Calculated properties

Measurements on bulk CuGeO3 (Pmma) find an optical gap of 3.5 eV (roughly, at an unstated temperature, from the absorption edge). HSE06 predicts that the (010) surface of CuGeO3 [P21/c] (13.5 Å film) (remark: doubtful: two programs disagree under PBEsol) has a calculated band-gap energy of 3.04 eV. HSE06 gives the (100) face of tetragonal Al$_{2}$GaAsSb$_{2}$ [No. 119] (8.5 Å thick layer) a calculated band-gap energy of 1.26 eV. HSE06 gives a (110) slab of Al2 Cu1 Pt1 Ru2 [No. 123] (slab thickness = 4.3 Å) a calculated band-gap energy of 0.00 eV. Experiment gives Sb2SSe2 (alloy, Pnma) a band gap of 1.25 eV (nanostructure, optical absorption). r2SCAN+D3(BJ)+SOC gives monoclinic Sb$_{2}$SSe$_{2}$ [No. 8] a calculated band-gap energy of 0.41 eV. r2SCAN predicts that the (110) face of orthorhombic ZnCaBaAs$_{2}$ [No. 36] (12.5 Å thick layer) has a calculated band-gap energy of 1.20 eV. HSE06+D3 gives an isolated sheet of monoclinic rhodium bromide (RhBr$_{3}$) [No. 12] (2L) a calculated band-gap energy of 2.80 eV. PBEsol gives the (110) surface of Pd3Se [Cmcm] (9.1 Å film) a calculated band-gap energy of 0.00 eV. HSE06 gives orthorhombic SnNb [No. 63] a calculated band-gap energy of 0.00 eV. HISS gives an isolated sheet of monoclinic PtHfSe$_{3}$Te [No. 8] (2L) a calculated band-gap energy of 0.42 eV. HSE06 gives tetragonal SnTiBa$_{2}$O$_{6}$ [No. 123] a calculated band-gap energy of 4.06 eV. HSE06 gives the (110) surface of PtNiZn3 [C2/c] (8.2 Å film) a calculated band-gap energy of 0.00 eV. HSE06 predicts that tetragonal ZnNi$_{4}$Sc$_{5}$ [No. 123] has a calculated band-gap energy of 0.00 eV. HSE06 predicts that the (001) surface of MgAu6Zn5 [Immm] (13.1 Å film) has a calculated band-gap energy of 0.00 eV. In the lab, RhMo (phase not stated) shows a band gap of 0 eV (a metal, no gap). HISS gives B19 RhMo [No. 51] a calculated band-gap energy of 0.00 eV. PBEsol gives the (10-10) face of trigonal Sn$_{2}$PdCo [No. 164] (13.6 Å thick layer) a calculated band-gap energy of 0.00 eV. AM05 predicts that monoclinic ZrZnAgCuSe$_{4}$ [No. 5] has a calculated band-gap energy of 0.83 eV. Experimentally, bulk Sn2Nb (Fddd) has a band gap of 0 eV (a metal, no gap). HSEsol gives the (001) face of tetragonal Sn$_{2}$Nb [No. 139] (18.5 Å thick layer) a calculated band-gap energy of 0.00 eV. HSE06 predicts that the (110) face of tetragonal ZnAg$_{2}$La$_{3}$ [No. 123] (7.9 Å thick layer) has a calculated band-gap energy of 0.00 eV. DD-RSH-CAM predicts that Sc2TaNbO8 [P2] has a calculated band-gap energy of 5.88 eV. HSE06 predicts that a (110) film of Ca3Ga4Si2 (about 8 Å thick (on the ordered crystal's own axes), with Sr for the outermost Ca) has a calculated band-gap energy of 0.00 eV. vdW-DF3-opt1 predicts that the (010) surface of Pb4CdS5 [Immm] (11.7 Å film) has a calculated band-gap energy of 1.13 eV. HSEsol gives hexagonal ordered CrW$_{0.5}$Mo$_{0.5}$N$_{2}$ [No. 187] a calculated band-gap energy of 0.00 eV. rev-vdW-DF2 predicts that the (001) face of orthorhombic RhIr [No. 59] (10.8 Å thick layer) has a calculated band-gap energy of 0.00 eV. rev-vdW-DF2 gives triclinic ordered HfPt$_{2}$Se$_{4}$Te$_{0.5}$S$_{1.5}$ [No. 1] a calculated band-gap energy of 0.49 eV. HSE06 predicts that the (001) face of tetragonal CrTa$_{2}$ [No. 139] (4.8 Å thick layer) has a calculated band-gap energy of 0.00 eV. r2SCAN predicts that the (11-20) face of rhombohedral GaZnAsS [No. 160] (5.9 Å thick layer) has a calculated band-gap energy of 1.45 eV. HSE12 gives the (110) face of tetragonal TiWO$_{4}$ [No. 109] (4.7 Å thick layer) (remark: doubtful) a calculated band-gap energy of 0.24 eV. HSEsol gives a (11-20) slab of Ca1 Hg1 I2 [No. 166] (slab thickness = 19.7 Å) a calculated band-gap energy of 3.87 eV. PBEsol predicts that the (110) face of tetragonal CuTiHf [No. 107] (8.6 Å thick layer) has a calculated band-gap energy of 0.00 eV. HSE06 predicts that tetragonal AlInSrTe$_{4}$ [No. 125] has a calculated band-gap energy of 1.48 eV. r2SCAN predicts that monoclinic CoRuBaO$_{5}$ [No. 15] (remark: doubtful) has a calculated band-gap energy of 0.28 eV. PBEsol gives a (110)-cut slab of NbTi (slab thickness of about 10 Å) a calculated band-gap energy of 0.00 eV.